Fe1 Ni10 Pt1 in C2/m, ε_[010] = -2.4%, uniaxial / r²SCAN / density of states N(E) averaged over approximately E$_{F}$ ± 0.4 eV 0.948 states/eV per atom / spin polarisation of the electronic states near the Fermi level -69.92 % / largest local magnetic moment (spin contribution) 3.244 Bohr magnetons / strain energy 3.284 meV/atom / tension-positive uniaxial stress -3.856 GPa
SrAgSi3 in I4mm / PET-OMAD-S (machine-learned potential) / c$_{44}$ 42.71 GPa / Voigt-Reuss-Hill Poisson ratio ν$_{VRH}$ 0.307 / longitudinal sound velocity v$_{l}$ (polycrystalline) 5.068 km/s / polycrystalline shear wave velocity 2.676 km/s / Θ$_{D}$ (elastic) 331.9 K
Al2 Be2 N1 P5 Si2 in P1, uniaxial ε_[100] = -3.6%, ε$_{⊥}$ = 0 / GGA-PBEsol (remark: doubtful) / average high-frequency dielectric constant 10.20 / direction-averaged n(0) 3.194
In2 Ni3 W1 in P4/mmm / LAK (remark: doubtful: it includes the strain energy of another functional's geometry) / heat of formation 0.1 eV per atom
HfNiAs in P63/mmc / r²SCAN / c$_{33}$ 221.8 GPa / c$_{44}$ 84.50 GPa / Voigt-Reuss-Hill Poisson ratio ν$_{VRH}$ 0.307 / longitudinal sound velocity v$_{l}$ (polycrystalline) 4.957 km/s / polycrystalline shear wave velocity 2.616 km/s / Θ$_{D}$ (elastic) 348.6 K
titanium trisulfide in P2$_{1}$/m / LDA / V/N 17 Å³ per atom [measured: volume = 18.12 Å³/atom (293 K, diffraction)]
Au1 Pd1 Sn1 in F$\bar{4}$3m / r²SCAN / V/N 21 Å³ per atom
Al1 Be1 Ga1 Se4 in I$\bar{4}$, +1.6% biaxial strain in (001), no Poisson relaxation / HSE06 / calculated band gap E$_{g}$ 2.6 eV
Ta2TiGeSi5 in C2 / r²SCAN / heat of formation -0.5 eV per atom
Y3Si2 in P4/mbm / GGA-PBEsol / calculated band gap E$_{g}$ 0.0 eV
linzhiite (iron disilicide), ε_[001] = +2%, uniaxial / r²SCAN / lowest q = 0 optical phonon frequency ν$_{opt}$ (minus sign if imaginary) 237.5 1/cm
Hg1 Mg1 Te2 in Amm2 / HSE06 / heat of formation -0.6 eV per atom
I2 O1 Sr2 in Ibam, under biaxial strain of +1% in the (100) plane / HSE06 / calculated band gap E$_{g}$ 4.4 eV
B1 Ga1 N1 P1 in P3m1, P = 2 GPa / r²SCAN / lowest q = 0 optical phonon frequency ν$_{opt}$ (minus sign if imaginary) 170.6 1/cm / lattice thermal conductivity (κ$_{xx}$ + κ$_{yy}$ + κ$_{zz}$)/3 at 300 K 153.1 W/(m·K) / κ$_{ph}$(300 K) perpendicular to the c axis 176.6 W/(m·K) / κ$_{L}$ along the c axis at 300 K 106.1 W/(m·K) / average lattice thermal conductivity of the isotopically pure crystal at 300 K 164.6 W/(m·K)
Mg3 N2 Sb2 Sr3 in Fmmm / HSE06 / V/N 22 Å³ per atom
MgZnO2 in P-4m2, -2% uniaxial strain along [001] / BLYP / V/N 13 Å³ per atom
Mg1 Rb2 Se4 Zn2 in C2/m / r²SCAN / average distance between Rb and its 14 nearest neighbours 3.751 Å
CsCl-type ruthenium monosilicide in Pm$\bar{3}$m, applied [110]–[001] shear of +2.25% / HSE06 / lowest q = 0 optical phonon frequency ν$_{opt}$ (minus sign if imaginary) 200.8 1/cm
orthorhombic silver aluminate / GGA-PBEsol (remark: doubtful) / static k value 10
Br5 Ca2 I3 Sr2 in Cm / rVV10 / directional harmonic mean hole mass ⟨1/m$_{h}$*⟩⁻¹ 0.814 m₀ / shear modulus (VRH average) 6.56 GPa / VRH-averaged elastic modulus E 17.16 GPa / highest zone-center phonon frequency of the computed cell 204.3 1/cm / mixing enthalpy with respect to P2/m SrCaI$_{4}$ and P2/m SrCaBr$_{4}$ 4.830 meV/atom / Voigt-Reuss-Hill Poisson ratio ν$_{VRH}$ 0.308
Ba1 Cu1 in Cmcm, lattice fixed to that of BaZn / GGA-PBEsol / density of states N(E) averaged over approximately E$_{F}$ ± 0.2 eV 0.966 states/eV per atom / ⟨v$_{F}$⟩ 3.497 10⁵ m/s / direction-averaged Drude plasma frequency 3.448 eV / bulk resistivity × MFP, directional mean 16.80 10⁻¹⁶ Ω m²
Ti4PtZn in P4/mmm / GGA-PBEsol / V/N 16 Å³ per atom
AsNO in P32 / GGA-PBEsol / static k value 10
Mg1 Se3 Te2 Zn4 in P1 / HSE06 / calculated E$_{g}$ (direct) 2.468 eV
Ba1 F1 Sc1 Si1 in P4/nmm, under biaxial strain of -0.75% in the (100) plane / HSE06 / V/N 25 Å³ per atom
Cd1 Ga1 Ir1 Rh1 in F$\bar{4}$3m / rSCAN / heat of formation -0.3 eV per atom
CaLa7Zn2 in Amm2 / SevenNet-0 (machine-learned potential) / bulk elastic modulus 26 GPa
Ag1 Ba1 Pd2 Sr1 in C2 / r2SCAN+rVV10 / calculated band gap E$_{g}$ 0.0 eV
Heusler-type trimanganese silicide / GGA-PBEsol (remark: doubtful) / density of states N(E) averaged over approximately E$_{F}$ ± 0.2 eV 0.989 states/eV per atom / ⟨v$_{F}$⟩ 1.825 10⁵ m/s / spin polarisation of the electronic states near the Fermi level 72.38 % / largest local magnetic moment (spin contribution) 2.208 Bohr magnetons [measured: ordered moment = 1.72 μB (single crystal, for Mn, single-crystal neutron diffraction)]
sodium tin bromide in Cmc2$_{1}$, under biaxial strain of +0.5% in the (010) plane / r2SCAN+rVV10 / a 4.279 Å / unit-cell parameter b 20.34 Å / unit cell dimension c 7.294 Å / ρ$_{calc}$ 3.990 g/cm3 / avg. NN distance r$_{NN}$ 2.856 Å / min. Sn–1NN distance 2.713 Å
Ag2GaAlS4 in I-4 / r²SCAN / directional harmonic mean hole mass ⟨1/m$_{h}$*⟩⁻¹ 0.758 m₀
Ir1 W3 in Pm$\bar{3}$n / r2SCAN+SOC / density of states N(E) averaged over approximately E$_{F}$ ± 0.2 eV 0.948 states/eV per atom